Calculated properties

YNi2Si2 in I4/mmm, (110) in-plane biaxial strain of -2%; OFR2; mean atomic volume 14.3 Å^3/atom; vs experiment: unstrained YNi2Si2 (I4/mmm): volume 14.97 Å³/atom (diffraction)